DFT results

With WC, we obtain for Cd4ZnS5 (space group R3m) a direction-averaged hole mass m_h (harmonic mean) of 0.320 m0. Calculations on MgBi2O6 (space group C2/m) with DFT-HSE06 yield a calculated lowest direct bandgap of 1.290 eV and a median photon energy of the optical transitions of 6.054 eV. Measurements on MgBi2O6 (P42/mnm) find an optical gap of 1.8 eV (at an unstated temperature, on a degenerate n-type polycrystal). Calculations on LiGaSnSe4 (space group C2) with DFT (LDA) yield a calculated band gap of 1.38 eV. With DFT-r2SCAN, we obtain for HfMo3N4 (space group C2/m) (-1% strain applied along the [001] axis) a unit-cell parameter a of 12.40 Å, a b of 2.945 Å, a c lattice constant of 4.957 Å, a mass per unit volume of 10.41 g/cm^3, an average nearest-neighbor distance ⟨d_NN⟩ of 2.170 Å and a shortest Hf–neighbor distance in the first coordination shell of 2.217 Å. Calculations on IrGe (space group Pnma) with DFT-PBEsol yield a cell volume per atom of 15.4 Å³ per atom. In the lab, it shows a volume of 15.37 Å³/atom (diffraction). Calculations on CdHg3Te4 (space group Pmn2_1) (-0.75% (001) biaxial strain) with DFT-r2SCAN yield a unit-cell parameter a of 9.217 Å, a b of 7.973 Å, a c lattice constant of 7.667 Å, a mass per unit volume of 7.218 g/cm^3, an average nearest-neighbor distance ⟨d_NN⟩ of 2.835 Å and a shortest Te–neighbor distance in the first coordination shell of 2.831 Å. With DFT-PBEsol, we obtain for Mg2Zn3SeSTe3 (space group C2221) a cell volume per atom of 26.7 Å³ per atom. Calculations on CrFe5Tl2 (space group I4/mmm) with PBEsol+SOC yield a total magnetic moment per atom of 1.36 Bohr magnetons per atom. With DFT-r2SCAN, we obtain for NbVRu3Si2 (space group R3m) (+3% (0001) biaxial strain) a cell volume per atom of 15.1 Å³ per atom. With r2SCAN+rVV10, we obtain for SnPt3S8 (space group C2/m) (-1.2% (100) biaxial strain) a m_e* of 0.44 m0. Calculations on SnAg2SbBi2 (space group Cm) with DFT-r2SCAN yield a cell volume per atom of 27.7 Å³ per atom. With DFT (LDA), we obtain for Li7Cu (space group Pmmm) (remark: doubtful: it includes the strain energy of another functional's geometry) a ΔE relative to Cmmm of 7.53 meV atom⁻¹.